Calculated properties

Task: estimate the DFT (PBEsol) result for Sc6AsPS4 (C2/m).
Answer: calculated bandgap 0.00 eV

Q: What does hybrid DFT (HSE06) give for AgYSr2Se4 (P2/m)?
A: The calculated bandgap is 1.64 eV.

Q: What does evGW0@r2SCAN give for Sr3SSe2 (Immm)?
A: The calculated bandgap is 3.83 eV.

Q: What does DFT (PBEsol) give for SnSiO4 (Cmmm) (+2% biaxial strain parallel to (010))?
A: The calculated bandgap is 1.63 eV.

Q: What does HSE03+SOC give for SnPt6Mg (P4/mmm)?
A: The calculated bandgap is 0.00 eV.

Task: estimate the HISS result for ZnSnSeTe (Pm).
Answer: calculated bandgap 0.69 eV

Task: estimate the B3LYP+SOC result for Sn3SiO8 (Immm).
Answer: calculated bandgap 3.67 eV

Experimentally, AlN (P63mc) has a band gap of 6.19 eV (7 K).
Q: What does hybrid DFT (HSE06) give for aluminium nitride (Fm-3m)?
A: The calculated bandgap is 6.12 eV.

Q: What does DFT (r2SCAN) give for Al2CuIr (P-6m2)?
A: The calculated bandgap is 0.00 eV.

Task: estimate the hybrid DFT (HSE06) result for ZrHf3C (Pm-3m).
Answer: calculated bandgap 0.00 eV

Q: What does hybrid DFT (HSE06) give for Mo10NbTa (C2/m)?
A: The calculated bandgap is 0.00 eV.

Q: What does HISS+SOC give for Ge3S5Se (Cm)?
A: The calculated bandgap is 1.15 eV.

Task: estimate the WC result for TiSnGe2Te2 (P4mm) (-1.2% strain applied along the [001] axis).
Answer: calculated bandgap 0.00 eV

Task: estimate the hybrid DFT (HSE06) result for CaY2Pt3 (P4/mmm) (on the lattice of CaSc2Pt3).
Answer: calculated bandgap 0.00 eV

Q: What does PBEsol+DMFT give for Sn2TiHfC4 (P3m1)?
A: The calculated bandgap is 1.10 eV.

Q: What does LDA+U+SOC give for EuP2O4I (P4/mmm)?
A: The calculated bandgap is 0.00 eV.

Q: What does DFT (PBEsol) give for AlMoNbTi (P4mm) (sheared by +1.8% between the [001] and [110] axes)?
A: The calculated bandgap is 0.00 eV.

Task: estimate the DFT (LDA) result for BaMgNa2V2O8 (P-3).
Answer: calculated bandgap 3.94 eV

Experimentally, ZnS0.5Te0.5 (alloy) has a band gap of 2.36 eV.
Q: What does LC-ωPBE give for Zn2STe (R3m)?
A: The calculated bandgap is 5.85 eV.

Q: What does hybrid DFT (HSE06) give for Ru2N (R-3m) (at 8 GPa)?
A: The calculated bandgap is 0.00 eV.

Measurements on CaMoO4 (I41/a) find a band gap of 4.76 eV (single crystal, optical absorption edge).
Q: What does GW (G0W0 from PBEsol) give for CaMoO4 (Cmcm)?
A: The calculated bandgap is 6.14 eV.

Task: estimate the DFT (PBEsol) result for Zn2Mg3Se2Te3 (R3m).
Answer: calculated bandgap 0.87 eV

Task: estimate the HISS+SOC result for In3AgSb2Te2 (P-4m2) (+1% biaxial strain parallel to (001)).
Answer: calculated bandgap 0.50 eV

Task: estimate the DFT (r2SCAN) result for Al3NPAs (Imm2).
Answer: calculated bandgap 0.87 eV